Calculated properties

## Ni8Sn [I4/mmm], -3% biaxial strain in the (001) plane
PBEsol results
remark: without LO-TO splitting
highest phonon wavenumber at q = 0 (without LO–TO splitting): 308 1/cm

## NSe2O [P-1], at 2 GPa
HSE06+D3(BJ) results
remark: without LO-TO splitting
highest phonon wavenumber at q = 0 (without LO–TO splitting): 906 1/cm

## Ag$_2$UO$_4$ [No. 139]
MACE-MPA-0 (machine-learned potential) results
remark: without LO-TO splitting
highest phonon wavenumber at q = 0 (without LO–TO splitting): 657 1/cm

## AlPd$_2$Cu [No. 225]
HSE06 results
remark: without LO-TO splitting
highest phonon wavenumber at q = 0 (without LO–TO splitting): 257 1/cm

## CuSc$_2$AsS$_2$ [No. 119]
N12 results
remark: without LO-TO splitting
highest phonon wavenumber at q = 0 (without LO–TO splitting): 353 1/cm

## Ba2IrCu [R3m]
PBEsol results
remark: without LO-TO splitting
highest phonon wavenumber at q = 0 (without LO–TO splitting): 195 1/cm

## SrAl$_2$C$_2$ [No. 164]
PET-OMAD-S (machine-learned potential) results
remark: without LO-TO splitting
highest phonon wavenumber at q = 0 (without LO–TO splitting): 543 1/cm

## Rb$_3$TeF [No. 221], under biaxial strain of +2% in the (001) plane
LDA results
remark: without LO-TO splitting
highest phonon wavenumber at q = 0 (without LO–TO splitting): 226 1/cm

## In$_5$AlN$_3$P$_3$ [No. 156]
PET-OMat-S (machine-learned potential) results
remark: without LO-TO splitting
highest phonon wavenumber at q = 0 (without LO–TO splitting): 665 1/cm

## Ti$_3$CN$_2$ [No. 139]
PET-OMAD-S (machine-learned potential) results
remark: without LO-TO splitting
highest phonon wavenumber at q = 0 (without LO–TO splitting): 654 1/cm

## Y2ZnSi [Amm2]
PBEsol results
remark: without LO-TO splitting
highest phonon wavenumber at q = 0 (without LO–TO splitting): 292 1/cm

## B-type Sc2O3 [C2/m], -0.75% uniaxial strain along [001]
r²SCAN results
remark: without LO-TO splitting
highest phonon wavenumber at q = 0 (without LO–TO splitting): 692 1/cm
experiment: unstrained Sc2O3 (Ia-3): highest zone-centre phonon = 669 cm⁻¹ (powder, Raman)

## Sr$_2$NbO$_4$ [No. 139], +2% uniaxial deformation along [110], cell otherwise fixed
HSEsol results
remark: without LO-TO splitting
highest phonon wavenumber at q = 0 (without LO–TO splitting): 604 1/cm

## InAl$_3$P$_2$As$_2$ [No. 160], under biaxial strain of -1% in the (0001) plane
PBEsol results
remark: without LO-TO splitting
highest phonon wavenumber at q = 0 (without LO–TO splitting): 448 1/cm

## BaAgO4 [P-1]
r²SCAN results
remark: without LO-TO splitting
highest phonon wavenumber at q = 0 (without LO–TO splitting): 1213 1/cm

## Al$_5$As$_2$Sb$_3$ [No. 166]
PET-OMAD-S (machine-learned potential) results
remark: without LO-TO splitting
highest phonon wavenumber at q = 0 (without LO–TO splitting): 274 1/cm

## Sr$_2$Si$_3$GeO$_{10}$ [No. 2]
rigid-ion Morse (force field) results
remark: without LO-TO splitting
highest phonon wavenumber at q = 0 (without LO–TO splitting): 909 1/cm

## W$_4$SeTe$_7$ [No. 8], uniaxial [001] strain of -1.6%
rVV10 results
remark: without LO-TO splitting
highest phonon wavenumber at q = 0 (without LO–TO splitting): 248 1/cm

## W3Zn2CdIn6 [Fmmm], on the lattice of W3Zn2CdAl6
r²SCAN results
remark: without LO-TO splitting
highest phonon wavenumber at q = 0 (without LO–TO splitting): 284 1/cm

## YTa$_2$Ru$_3$ [No. 123]
PBEsol results
remark: without LO-TO splitting
highest phonon wavenumber at q = 0 (without LO–TO splitting): 205 1/cm

## Co$_5$Al$_4$Sn [No. 123]
PBEsol results
remark: without LO-TO splitting
highest phonon wavenumber at q = 0 (without LO–TO splitting): 412 1/cm

## Ag$_2$ScF$_5$ [No. 71]
r²SCAN results
remark: without LO-TO splitting
highest phonon wavenumber at q = 0 (without LO–TO splitting): 523 1/cm

## AgTeF$_6$ [No. 225]
SevenNet-0 (machine-learned potential) results
remark: without LO-TO splitting
highest phonon wavenumber at q = 0 (without LO–TO splitting): 427 1/cm

## Al$_4$PSb$_3$ [No. 160]
PET-OMAD-S (machine-learned potential) results
remark: without LO-TO splitting
highest phonon wavenumber at q = 0 (without LO–TO splitting): 409 1/cm

## Cd$_2$HgZnS$_4$ [No. 160]
PET-MAD-S 1.6 (machine-learned potential) results
remark: without LO-TO splitting
highest phonon wavenumber at q = 0 (without LO–TO splitting): 326 1/cm

## KrCl2 [P42/mnm]
rVV10 results
remark: without LO-TO splitting
highest phonon wavenumber at q = 0 (without LO–TO splitting): 483 1/cm

## CdTe, uniaxial [110] strain of +4.5%
PBEsol results
remark: without LO-TO splitting
highest phonon wavenumber at q = 0 (without LO–TO splitting): 141 1/cm
experiment: unstrained CdTe (F-43m): highest zone-centre phonon = 141 cm⁻¹ (Raman scattering)

## InGa$_5$Sb$_6$ [No. 157]
PET-OMAD-S (machine-learned potential) results
remark: without LO-TO splitting
highest phonon wavenumber at q = 0 (without LO–TO splitting): 215 1/cm

## KPdO$_6$Br [No. 149]
r2SCAN+D3(BJ)-ATM results
remark: without LO-TO splitting
highest phonon wavenumber at q = 0 (without LO–TO splitting): 672 1/cm

## BaSr3Ni4Si4 [I4mm], at 4 GPa
HSE06 results
remark: without LO-TO splitting
highest phonon wavenumber at q = 0 (without LO–TO splitting): 339 1/cm

## BaGa$_2$As$_2$ [No. 166]
PET-OMat-S (machine-learned potential) results
remark: without LO-TO splitting
highest phonon wavenumber at q = 0 (without LO–TO splitting): 253 1/cm

## VFeCoSi [F-43m], on the lattice of VFeCoGa
r²SCAN results
remark: without LO-TO splitting
highest phonon wavenumber at q = 0 (without LO–TO splitting): 314 1/cm